When the samarium rhodium telluride Sm₃RhTe₂ (C2/m) is calculated with r2SCAN meta-GGA, the mean atomic volume is 29 Å^3/atom.
When Cr1 O24 Sr7 Ta4 V4 (Cmm2) is calculated with r2SCAN+U, the mean atomic volume is 13 Å^3/atom.
We ran r2SCAN meta-GGA on NaLi6MgV8B18F2 (P3m1) and found that its mean atomic volume is 10 Å^3/atom.
We ran r2SCAN meta-GGA on the titanium molybdenum aluminum silicide TiMoAl₂Si₂ (C2) and found that its mean atomic volume is 15 Å^3/atom.
When Na4 Se3 Te1 Ti1 (P2₁) is calculated with r2SCAN+rVV10, the mean atomic volume is 26 Å^3/atom.
When enargite-type Cu₃PS₄ is calculated with r2SCAN+rVV10, the mean atomic volume is 17 Å^3/atom. In the lab, it shows a volume of 17.52 Å³/atom (diffraction).
When the lanthanum silver copper oxide La₁₅AgCu₁₆O₄₈ (Cm) is calculated with r2SCAN+U, the mean atomic volume is 12 Å^3/atom.
We ran r2SCAN meta-GGA on Al1 F19 H20 Mg3 O21 Zn16 (P1) and found that its mean atomic volume is 9 Å^3/atom.